Simulation summary

- rock-salt RbI (Fm-3m), at 1.5 GPa: DFT-PBEsol V/N 43.7 A^3/atom; vs expt.: RbI (Fm-3m) at ambient pressure: volume 49.47 Å³/atom (diffraction)
- Ba2TiSnO6 (No. 225): DFT-PBE electron effective mass m* 0.47 m₀
- ZrNiSn half-Heusler: GW (G0W0 from PBE) calculated minimum direct energy gap 1.629 eV; vs expt.: smallest direct gap 1.0 eV (half-Heusler, single crystal, optical reflectivity with Kramers-Kronig analysis)
- ScTaPd6 (P4/mmm), +1.5% uniaxial strain along [110]: DFT-PBEsol mean strain normal to the load axis -0.426 %
- ZnHfO3 (R3c): DFT-PBE V/N 11.9 A^3/atom
- SnSi3O8 (P2/m): GLLB-SC calculated VBM–CBM gap 5.51 eV
- Ag2CuSn (No. 6), +1.6% strain applied along the [010] axis: DFT-PBE electronic DOS in a window of about ±0.4 eV centered on the Fermi energy 0.260 states/eV per atom, strain energy per atom 0.924 meV atom⁻¹, applied uniaxial stress (σ > 0 for tension) 0.985 GPa
- CsBiTi2O6 (No. 123): MACE-MPA-0 (machine-learned potential) (remark: without LO-TO splitting) maximum zone-center phonon frequency (no LO-TO splitting) 735 cm-1